Computed values

compound; space group; system; method; remark; result; experiment
WTiO₅; Amm2; -; PET-OMAD-S (machine-learned potential); without LO-TO splitting; maximum zone-center phonon frequency (no LO-TO splitting) 839 cm-1; -
MgS; P63mc; -; B3LYP; -; calculated lowest direct band-gap energy E_dir 5.013 eV; -
Mn₅Na₆K₂O₁₀; Cm; -; r2SCAN; -; largest local spin magnetic moment μ_spin 3.410 Bohr magnetons; -
ordered AlP₀.₅As₀.₅; R3m; -; PBEsol; -; softest optical mode frequency at q = 0 (negative if unstable) 85.14 cm-1; -
Pb₆SSe₂Te₃; P3m1; -; rev-vdW-DF2; doubtful: it includes the strain energy of another functional's geometry; formation energy from the elements -0.3 eV/atom; -
WMoSSe₃; P3m1; -3% uniaxial strain parallel to [0001]; GLLB-SC; -; directionally averaged hole effective mass (harmonic mean) 0.787 m0; -
TiMoCN; P3m1; -3.6% biaxial strain in the (10-10) plane; PET-OMAD-S (machine-learned potential); -; average volume per atom 10 Å^3/atom; -
SrCaTi2O6; I-42m; -; r2SCAN+D3(BJ); -; average volume per atom 11 Å^3/atom; -
Ta₂LaKO₆; P4/mmm; -; SevenNet-l3i5 (machine-learned potential); -; bulk modulus B_0 183 GPa; -
rock-salt scandium antimonide; Fm3̄m; +1% uniaxial strain parallel to [001]; LDA; -; "calculated density 5.772 g/cc; mean NN distance 2.873 angstrom; shortest Sb–neighbor distance in the first coordination shell 2.873 angstrom; longest Sb bond length in the first coordination shell 2.905 angstrom; average lateral strain -0.117 %"; -
ordered Mg₀.₂₅Zn₀.₇₅O; P3m1; -3% uniaxial strain parallel to [0001]; HSE06@PBE; -; calculated electronic band gap 2.9 eV; Mg0.25Zn0.75O (alloy, P63mc): band gap 3.83 eV (film, optical absorption)
SnGeSi₂O₈; Cmmm; under biaxial strain of -1.6% in the (001) plane; rigid-ion Morse (force field); -; "energy relative to the unstrained structure 7.911 meV/atom; average of the two in-plane principal stresses (tension taken as positive) -8.596 GPa"; -
chalcopyrite copper gallium diselenide; I4̄2d; under biaxial strain of -0.8% in the (001) plane; PBEsol; -; strain perpendicular to the (001) plane 0.966 %; -
vacancy-ordered double perovskite Rb2SnBr6; Fm-3m; +3% biaxial strain in the (110) plane; PBE0@PBE; -; calculated electronic band gap 3.0 eV; -
FeMgO₂; Pmmm; under biaxial strain of +1% in the (001) plane; PBE; -; magnetic moment per atom 0.0 μB per atom; -
FeAu2Ni; P4/mmm; -; PBE; -; magnetic moment per atom 0.8 μB per atom; -
Hf2ZrSe6; P-3m1; +1.6% biaxial strain in the (0001) plane, other dimensions held; PBE+D3(BJ); -; "mean NN distance 2.686 angstrom; shortest Zr–neighbor distance in the first coordination shell 2.695 angstrom; longest Zr bond length in the first coordination shell 2.695 angstrom"; -
SnAl₂SrO₆; I4̄2m; -; PBE; doubtful: it includes the strain energy of another functional's geometry; formation energy from the elements -2.4 eV/atom; -
ordered Zr₀.₅Ti₀.₅Si; P2₁/m; under biaxial strain of +0.8% in the (001) plane; vdW-DF-C09; -; mean density of states in a window of roughly ±0.2 eV centred on E_F 0.300 states/eV per atom; -
willemite-II silicon nitride; -; +1% uniaxial strain parallel to [111]; GFN1-xTB (tight binding); without LO-TO splitting; maximum zone-center phonon frequency (no LO-TO splitting) 747 cm-1; unstrained Si3N4 (P63/m): highest zone-centre phonon 1047 cm⁻¹ (Raman)
LuTlO₂; R3̄m; -; PBE0@PBE; -; calculated lowest direct band-gap energy E_dir 3.126 eV; -
ordered Si₀.₂₅Ge₀.₇₅O₂; Immm; biaxially strained by -3% in the (001) plane, cell otherwise fixed; PBE; -; "directionally averaged hole effective mass (harmonic mean) 1.299 m0; energy relative to the unstrained structure 39.56 meV/atom; average of the two in-plane principal stresses (tension taken as positive) -23.79 GPa"; -
In₂TeP; P4mm; 1 GPa; PBE; -; calculated electronic band gap 0.0 eV; -
chromium aluminum carbide MAX phase; P6₃/mmc; -; MACE-MPA-0 (machine-learned potential); -; average volume per atom 11 Å^3/atom; -
La2FeCoO6; P-1; +4.5% uniaxial strain along [100]; PBEsol; -; "largest local spin magnetic moment μ_spin 3.545 Bohr magnetons; energy relative to the unstrained structure 14.97 meV/atom; uniaxial stress (tension positive) 9.561 GPa"; -
indium(I) bromide (InBr); Cmcm; -; LDA; without LO-TO splitting; maximum zone-center phonon frequency (no LO-TO splitting) 108 cm-1; -
silicon (Si); Ia3̄; 1.5 GPa; WC; without LO-TO splitting; maximum zone-center phonon frequency (no LO-TO splitting) 468 cm-1; Si (Fd-3m) at ambient pressure: highest zone-centre phonon 520 cm⁻¹ (Raman scattering)
NiCo₂Fe; P4/mmm; biaxially strained by +3.6% in the (001) plane, cell otherwise fixed; PBEsol; -; calculated electronic band gap 0.0 eV; -
Ga3Al2As4Sb; R3m; -0.8% biaxial strain in the (0001) plane; PBE+D3(BJ); -; calculated electronic band gap 0.0 eV; -
Zn2SnSiO6; P21/c; -; r2SCAN; -; calculated electronic band gap 2.9 eV; -
LiHZnP2O7; P-1; -; PBE+D3; -; electron band mass 0.52 m0; -
Ge2Sb2Se2Te3; Cm; -; GLLB-SC; -; directionally averaged hole effective mass (harmonic mean) 0.281 m0; -